trirutile MgBi2O6: calculated and measured properties

### Lattice constant a
| source | value | notes |
|---|---|---|
| HSE06 | 4.831 Å | calculated |
| PBEsol | 4.852 Å | calculated |
| r²SCAN | 4.843 Å | calculated |
| expt. | 4.826 Å | trirutile, X-ray diffraction |

### Lattice constant c
| source | value | notes |
|---|---|---|
| PBEsol | 9.816 Å | calculated |
| HSE06 | 9.681 Å | calculated |
| r²SCAN | 9.761 Å | calculated |
| expt. | 9.719 Å | powder |

### Band gap
| source | value | notes |
|---|---|---|
| GW (G0W0 from r2SCAN) | 1.05 eV | calculated |
| HISS+SOC | 2.12 eV | calculated |
| r2SCAN0 | 2.09 eV | calculated |
| r2SCAN+rVV10 | 0.13 eV | calculated |
| MVS | 0.79 eV | calculated |
| G0W0 with spin-orbit coupling | 1.20 eV | calculated |
| r²SCAN | 0.10 eV | calculated |
| SCAN | 0.00 eV | calculated |
| GW (G0W0 from HSE06) | 1.59 eV | calculated |
| HSE06 | 1.04 eV | calculated |
| LAK | 0.36 eV | calculated |
| PBE | 0.00 eV | calculated |
| PBEsol | 0.00 eV | calculated |
| LDA | 0.00 eV | calculated |
| expt. | 1.8 eV | optical gap, diffuse reflectance |
| expt. | 1.61 eV | optical gap, diffuse reflectance |
| expt. | 1.66 eV | trirutile, powder, UV-Vis diffuse reflectance |